compound & symmetry & functional & mean atomic volume [Å³ per atom] & experiment \\
\hline
BiBrF$_2$ & Aem2, #39 & r2SCAN+rVV10 & 20.9 & - \\
GdY(PO4)2 & I-4m2 & r2SCAN meta-GGA & 12.2 & - \\
vacancy-ordered double perovskite rubidium hexabromopalladate & Fm$\bar{3}$m, #225 & r2SCAN+rVV10 & 30.4 & volume = 27.94 Å³/atom (diffraction) \\
LaAcGa$_2$O$_6$ & Imm2, #44 & r2SCAN meta-GGA & 12.1 & - \\
LiCdInS$_2$ & P3m1, #156 & r2SCAN meta-GGA & 23.4 & - \\
KAs$_3$O$_4$Cl$_2$ & P1, #1 & r2SCAN+rVV10 & 18.2 & - \\
Mg$_2$P & Fm$\bar{3}$m, #225 & DFT (PBEsol) & 20.1 & - \\
Li$_2$RhPdH & P4/nmm, #129 & r2SCAN meta-GGA & 10.7 & - \\
HfBr2 & P-3m1 & rev-vdW-DF2 & 24.1 & - \\
RuOsAl$_2$ & Fm$\bar{3}$m, #225 & r2SCAN meta-GGA & 13.4 & - \\
WIr$_2$ & Immm, #71 & r2SCAN meta-GGA & 14.7 & - \\
monoclinic NaRbS4Sb2 & P2/c, No. 13 & r2SCAN+rVV10 & 27.4 & - \\
tetragonal Ho1 La1 O2 Te1 & I4mm & r2SCAN meta-GGA & 20.6 & - \\
NiSi$_4$ & P$\bar{3}$m1, #164 & r2SCAN meta-GGA & 17.1 & - \\
Na$_{11}$Hg$_2$Cd$_2$ & P$\bar{3}$m1, #164 & r2SCAN meta-GGA & 28.0 & - \\
Ta$_6$NbGe & I2$_1$2$_1$2$_1$, #24 & r2SCAN meta-GGA & 17.6 & - \\